First-principles data

cubic ZrCu4Al (F-43m), cadmium substitutional on aluminum, Cd doping level: 25% by HISS -> average DOS within approximately ±0.4 eV of the Fermi level 0.357 states/eV per atom
Sr2NiTeO6 (I4/m), neutral Sr vacancy, 30-atom cell by r²SCAN (remark: not the ground state; doubtful: the moment doesn't fit the electron count, so bands are partly filled on this k-mesh) -> calculated largest Eg near the Fermi energy 0.924 eV, calculated HOMO-LUMO gap 0.000 eV; vs experimental value: undoped Sr2NiTeO6 (C2/m): band gap 3.97 eV (powder, diffuse reflectance)
monoclinic SrY2F8 (C2), chlorine substitutional on fluorine (site 3 of 4), site fraction 1/24 by EV93 -> calculated largest Eg near the Fermi energy 6.979 eV, calculated HOMO-LUMO gap 6.979 eV
Ag3Cu3Sn2 (P4mm) by vdW-DF2 -> average DOS within approximately ±0.4 eV of the Fermi level 0.292 states/eV per atom
tetragonal Ni3GeS4 (I-42m), aluminum substitutional on nickel (site 1 of 2), site fraction 1/12 by BEEF-vdW -> average DOS within approximately ±0.4 eV of the Fermi level 0.712 states/eV per atom
AgGaS2 (Pna21), Sb substituting for S (site 2 of 2), 1 in 16 by DD-RSH-CAM -> calculated largest Eg near the Fermi energy 1.370 eV, calculated HOMO-LUMO gap 1.370 eV, total magnetic moment per cell 1 Bohr magnetons, largest atomic spin magnetic moment 0.287 Bohr magnetons; vs experimental value: AgGaS2 (Pna21): band gap 2.7 eV (nanostructure, 295 K, optical absorption)
Y3PdAl3Si2, (10-10) thin film, thickness ≈ 12 Å, indices referred to the ordered cell, Gd substituted for the outermost Y by HSE -> electron work function 2.76 eV
rhombohedral Ta7Ir6 (R-3m), zirconium substitutional on tantalum (15-fold site), site fraction 1/28 by r²SCAN -> average DOS within approximately ±0.4 eV of the Fermi level 0.790 states/eV per atom
trigonal PbSn2Se2Te(11-20) surface (P3m1), 6.5 Å thick film by rev-vdW-DF2 -> calculated Eg 0.53 eV
tetragonal BaScSi(1 0 0) surface (P4/nmm), 9.5 Å thick film by MGGAC -> average DOS within approximately ±0.2 eV of the Fermi level 1.170 states/eV per atom
rhombohedral Pd2NiAu(11-20) surface (R-3m), 6.9 Å thick film by GGA-PBEsol -> average DOS within approximately ±0.2 eV of the Fermi level 1.395 states/eV per atom, spin polarization near the Fermi level -66.49 %, largest atomic spin magnetic moment 0.908 Bohr magnetons
orthorhombic Y3Sn7(0 1 0) surface (Cmmm), 13.1 Å thick film by GGA-PBEsol -> electron work function 4.04 eV
Mg3Pt12Bi (P4/mmm) by r²SCAN -> average DOS within approximately ±0.4 eV of the Fermi level 0.641 states/eV per atom
Ta4AlC3 (P63/mmc), Ge substituting for C (site 1 of 2), 4.17% Ge by r²SCAN -> a-axis lattice constant 3.144 Å, c-axis lattice parameter 24.26 Å, doped-site bond distance d_avg, averaged over the 6 nearest neighbours 2.425 Å, atomic volume change ΔΩ/Ω0 1.611 %
Hf2PtSe4Te2, neutral tellurium-on-selenium antisite (site 2 of 4) in a sheet, supercell of 27 atoms by HSE -> IP 5.12 eV
rhombohedral Ti4TaAl2C3 (R3m) by GGA-PBEsol -> average DOS within approximately ±0.4 eV of the Fermi level 0.343 states/eV per atom
trigonal Si3C (P-3m1), arsenic substitutional on silicon (next to 1 C), As doping level: 16.7% by LDA -> average DOS within approximately ±0.4 eV of the Fermi level 0.188 states/eV per atom
orthorhombic Y2InN(0 0 1) surface (Cmcm), 12.0 Å thick film by HSE -> average DOS within approximately ±0.2 eV of the Fermi level 0.468 states/eV per atom
Mg3RhAg2, (101) thin film, ≈9-Å-thick layer, indices in the ordered crystal's lattice basis by MGGAC (remark: doubtful) -> average DOS within approximately ±0.2 eV of the Fermi level 0.331 states/eV per atom
monoclinic LaRhSi2 (C2/c) by HSE -> average DOS within approximately ±0.4 eV of the Fermi level 0.410 states/eV per atom
MgTi2Ni3 (P4/mmm) by r²SCAN -> a-axis lattice constant 3.003 Å, c-axis lattice parameter 9.168 Å, density 5.946 g/cm³, average distance from each atom to its closest neighbor 2.548 Å, average distance d_avg from Mg to the 14 nearest atoms 2.886 Å
TaNb2Ge2 (P4/mbm), (100) surface, 10.2 Å film by HSE -> average DOS within approximately ±0.2 eV of the Fermi level 0.394 states/eV per atom
tetragonal LiCu3Cl4 (I-42m) by rSCAN -> hole effective mass (harmonic mean over directions) 1.744 m_e, median ħω of optical transitions 8.588 eV
NH4At (P-43m), P substituting for N, 1 in 8 by HSE -> energy of substitution 2.08 eV